Benchmark for NH4Cu4(PO3F)4Cl (P4/nmm)

### Volume
| source | value | notes |
|---|---|---|
| r2SCAN+U+rVV10 | 11.75 Å³/atom | calculated |
| expt. | 11.93 Å³/atom | 120 K, diffraction |